Calculated properties

| Compound | Symmetry | Case | Method | Cell volume per atom [Å³ per atom] | measured |
|---|---|---|---|---|---|
| AlVC2 (aluminum vanadium carbide) | P3m1 | biaxial ε∥ = -1%, (0001) plane | PET-OMAD-S (machine-learned potential) | 10.3 | - |
| lead titanium oxide | Amm2 | - | CHGNet 0.3.0 (machine-learned potential) | 13.0 | PbTiO3 (P4mm): volume = 12.66 Å³/atom (90 K, diffraction) |
| ZrTa2C3 | C2/m | C2/m order | PET-MAD-S 1.6 (machine-learned potential) | 11.7 | - |
| Na-Sr-Hg compound NaSrHg2 | Fm-3m | - | PBE+rVV10L | 28.7 | - |
| Ge2SSe3 | P3m1 | - | PBE+D3(BJ) | 21.6 | - |
| Mg3CdO4 | Pm-3m | at 4.5 GPa | PBEsol | 10.3 | - |
| SiSnO4 | Cmmm | - | r2SCAN+D3(BJ) | 9.8 | - |
| NbSiGeC | R3m | - | PW91 | 17.1 | - |